Calculated properties

| Crystal | Symmetry | System | Functional | Remark | Result | experimental value |
|---|---|---|---|---|---|---|
| KAgZnS2 | P2/c, #13 | at the lattice parameters of KAgCdS2 | HSE06 | - | calculated smallest direct gap 3.408 eV | - |
| MgCdSeS | Pmm2, #25 | - | LDA | - | formation energy referenced to the Pmmn phases of MgCdS2 and MgCdSe2 18.76 meV atom⁻¹ | - |
| BaAg2SiSe2Te2 | C2, #5 | - | rev-vdW-DF2 | - | calculated bandgap 0.41 eV | - |
| Mg2HgZnTe2Se2 | Pmm2, #25 | - | LDA | - | heat of formation -0.66 eV/atom | - |
| AlBP2 | P-4m2, #115 | - | PET-MAD-S 1.6 (machine-learned potential) | - | atomic volume 15.8 Å^3/atom | - |
| MgCd3Se3S | R3m, #160 | - | LDA | doubtful | static ε_r 9.6 | - |
| HfVInN | P-3m1 | - | r²SCAN+D3(BJ)-ATM | - | atomic volume 14.9 Å^3/atom | - |
| CdGe2I6 | C2/m, #12 | - | r²SCAN+rVV10 | - | lattice parameter a 18.45 angstrom; cell length b 4.232 angstrom; length of lattice vector c 8.480 angstrom; calculated density 5.259 g/cm³; average nearest-neighbor distance ⟨d_NN⟩ 2.989 angstrom; conventional unit cell angle β 103.5 degrees | - |
| LiPdAu6 | I4/mmm | - | TM | - | atomic volume 16.2 Å^3/atom | - |
| Ta5Zr | Cmmm, #65 | at the lattice parameters of Ta5Nb | rMS-RPBEl | - | electronic density of states near the Fermi level (within about 0.2 eV) 1.456 states/eV per atom | - |
| Cs2AgCl7 | I4/mmm, #139 | - | MACE-MPA-0 (machine-learned potential) | without LO-TO splitting | highest optical phonon frequency at Γ 333 cm-1 | - |
| WSn3S6Te2 | P3m1, #156 | at the lattice parameters of WMo3S6Te2 | HSE12s | - | calculated bandgap 0.00 eV | - |
| Ga5P3Sb2 | I-4m2 | on the lattice of In5P3Sb2 | WC | - | calculated bandgap 0.00 eV | - |
| Ca2Pd3Sn2 | R3m | - | PET-OMAD-S (machine-learned potential) | - | arithmetic mean of the Voigt and Reuss shear moduli 29.61 GPa; Hill-averaged Young's modulus 78.57 GPa; stiffness matrix element C11 120.6 GPa; stiffness matrix element C12 68.82 GPa; stiffness matrix element C13 52.12 GPa; stiffness matrix element C33 100.8 GPa | - |
| GdGa3O6 | R3, #146 | -2.4% uniaxial strain parallel to [0001] | RS-DDH | - | net spin moment 0.70 μ_B/atom | - |
| Na2AgF3 | Immm, #71 | - | rMGGAC | - | hole effective mass (harmonic mean over directions) 2.043 m_e | - |
| SrMgS2O8 | P-3m1 | - | PBEsol | - | heat of formation -2.21 eV/atom | - |
| wurtzite magnesium telluride | - | -2% uniaxial strain parallel to [11-20] | r2SCAN | - | mean transverse strain ε_trans 0.648 % | - |
| bromellite (beryllium monoxide) | - | (10-10) in-plane biaxial strain of -1% | HSE06 | - | calculated bandgap 9.73 eV | unstrained BeO (wurtzite, P63mc): band gap 10.6 eV |
| Sr6SiGeO2 | Imm2, #44 | under 2 GPa | PET-OMAD-S (machine-learned potential) | - | atomic volume 24.0 Å^3/atom | - |
| Hg4STe3 | P3m1, #156 | - | Stillinger-Weber (force field) | - | arithmetic mean of the Voigt and Reuss shear moduli 15.89 GPa; Hill-averaged Young's modulus 42.88 GPa; stiffness matrix element C11 70.20 GPa; stiffness matrix element C12 38.48 GPa; stiffness matrix element C13 34.12 GPa; stiffness matrix element C33 73.28 GPa | - |
| HfZr2Rh6Ga3 | Immm, #71 | under 5 GPa | HSE06 | - | electronic density of states near the Fermi level (within about 0.4 eV) 0.221 states/eV per atom | - |
| SnSi4 | I-4m2, #119 | at the lattice parameters of GeSi4 | TASK | - | calculated bandgap 0.29 eV | - |
| Hf4AgGaN2 | P-6m2, #187 | - | PBEsol | without LO-TO splitting | highest optical phonon frequency at Γ 542 cm-1 | - |
| BaAgZn2Ga | Imm2 | - | MACE-MPA-0 (machine-learned potential) | - | heat of formation -0.26 eV/atom | - |
| IrPt3 | P4/mmm | - | r²SCAN+SOC | - | electronic density of states near the Fermi level (within about 0.2 eV) 1.461 states/eV per atom | - |
| rubidium hexachloroplumbate(IV) | P-3m1, #164 | - | r2SCAN | doubtful | hole effective mass (harmonic mean over directions) 1.705 m_e | - |
| ScCo4Au | F-43m, #216 | - | LDA | - | spin polarisation of the electronic states near the Fermi level -68.53 %; maximum atom-resolved spin moment 1.303 μB | - |
| Zn4CdS3Se2 | I4mm, #107 | - | vdW-DF-cx | - | electronic density of states near the Fermi level (within about 0.2 eV) 0.095 states/eV per atom | - |
| InAl3P2Sb2 | R3m, #160 | - | PBEsol | - | lowest zone-centre optic mode frequency (negative when imaginary) 40.21 cm-1 | - |
| ZnTiN2 | I-42d | +4.5% biaxial strain in the (001) plane | SG4 | - | strain energy 20.85 meV atom⁻¹; average in-plane normal stress (+ tensile, − compressive) 6.145 GPa | - |
| AuAlS2 | R-3m | - | r²SCAN+D3(BJ) | - | lattice parameter a 3.508 angstrom; length of lattice vector c 21.38 angstrom; calculated density 6.301 g/cm³; average nearest-neighbor distance ⟨d_NN⟩ 2.317 angstrom; minimum Au–neighbor distance d_min 2.292 angstrom | - |